[PET-OMat-S (machine-learned potential)] Ge2SnS2Se (P3m1) (remark: without LO-TO splitting): top optical phonon = 251 cm⁻¹
[hybrid DFT (HSE06)] NbSi₂Ti₃ (No. 65): density of states within about 0.2 eV of the Fermi level = 0.574 states/eV per atom
[DFT (PBEsol)] MoV2 (I41/amd): volume = 13.9 Å³ per atom
[optB88-vdW] AlN (F-43m), +2% biaxial strain in the (001) plane, other dimensions held: theoretical band gap = 3.34 eV [experimental value: unstrained AlN (zincblende, F-43m): band gap = 5.34 eV]
[optB86b-vdW] gamma′-trinickel aluminide (No. 221): volume = 11.1 Å³ per atom
[hybrid DFT (HSE06)] BaFeO₃ (No. 221), -1.5% biaxial strain in the (001) plane: volume = 12.0 Å³ per atom [experimental value: unstrained BaFeO3 (R3m): volume = 13.08 Å³/atom (293 K, diffraction)]
[MS1] GaMoTi₂ (No. 123): volume = 15.8 Å³ per atom
[SevenNet-l3i5 (machine-learned potential)] CaRhSn₅ (No. 123): elastic constant C44 = 8.78 GPa, Poisson's ratio (Hill average) = 0.414, longitudinal speed of sound in a polycrystal = 3.289 km/s, transverse speed of sound in a polycrystal = 1.262 km/s, elastic Debye temperature = 146.4 K
[DFT (PBEsol)] TiPtZn (P4mm): bulk modulus = 165 GPa
[DFT (LDA)] Se₅SnZn₄ (No. 44): theoretical band gap = 0.83 eV
[DFT (r2SCAN)] PdPt2As2 (R-3m): theoretical band gap = 0.00 eV
[DFT (r2SCAN)] InN₄ScY₂ (No. 65), +1.2% biaxial strain in the (001) plane: lowest optical phonon at the zone centre (negative if imaginary) = 61.73 cm⁻¹
[MS-PBEl] AgFRaS (No. 129): volume = 22.7 Å³ per atom
[r2SCAN+D3(BJ)] AlAs₄Ga₂In (No. 25), -0.8% biaxial strain in the (001) plane: energy relative to the unstrained cell = 1.079 meV/atom, mean in-plane stress, positive in tension = -0.915 GPa
[PET-MAD-S 1.6 (machine-learned potential)] Cd2Mg2S3Se (Amm2): bulk modulus = 56 GPa
[DFT (LDA)] gallium antimonide (GaSb) (No. 225): energy of formation = 0.01 eV per atom [experimental value: GaSb (F-43m): formation enthalpy = -41.9 kJ/mol]